Within HSE06@PBE, high quartz (silicon(IV) oxide) ((10-10) plane strained biaxially by -1.2%) is found to have a calculated minimum direct band gap of 7.789 eV. When unstrained SiO2 (P42/mnm) is measured, the optical gap is 8.75 eV (single crystal, 290 K, optical absorption threshold).
Sc2Ge2Te5 [P-3m1] ((0001) plane strained biaxially by +4.5%) was studied in PBE, where its calculated minimum direct band gap equals 0.581 eV.
MgZnGeO4 [Imma] was studied in HSE06@PBE, where its calculated minimum direct band gap equals 3.864 eV.
Within HSE06@PBE, Lu2S3 [R-3c] is found to have a calculated minimum direct band gap of 3.945 eV.
Hg3S2Se [P3m1] was studied in r2SCAN0+D4, where its calculated minimum direct band gap equals 0.646 eV.
Within r2SCAN, HfSi3O8 [P3m1] is found to have a calculated minimum direct band gap of 5.056 eV.
TlF [F-43m] was studied in HSE06@PBE, where its calculated minimum direct band gap equals 4.264 eV.
Zr2N2S [P63/mmc] (+3% uniaxial strain along [1-100]) was studied in PBEsol, where its calculated minimum direct band gap equals 1.558 eV.
Within HSE06@PBE, CdGeO3 [R-3c] is found to have a calculated minimum direct band gap of 2.692 eV.
A 2D sheet of GaInSSe (strained +1% along both in-plane axes) was studied in PBEsol, where its calculated minimum direct band gap equals 1.319 eV.
MgZn2O3 [P63mc] was studied in HSE06@PBE, where its calculated minimum direct band gap equals 3.183 eV. Experimentally, MgZn2O3 (alloy, P63mc) has a band gap of 3.99 eV (film, optical transmission).
A 2D sheet of Sn3S4Se2 (strained +0.5% along both in-plane axes) was studied in HSE06@PBE, where its calculated minimum direct band gap equals 1.800 eV.
Hg3Mg3BeTe7 [R3m] was studied in PBEsol+D3(BJ), where its calculated minimum direct band gap equals 0.563 eV.
Ag4NaCl5 [C2/m] (at the lattice parameters of NaAg4Br5) was studied in GFN1-xTB (tight binding), where its calculated minimum direct band gap equals 2.501 eV.
Within PBE, Al2AsSb [P3m1] is found to have a calculated minimum direct band gap of 0.237 eV.
Within HSE06@PBE, a sheet of SnO (+3% uniaxial strain along a shortest lattice vector, other dimensions held) is found to have a calculated minimum direct band gap of 4.018 eV.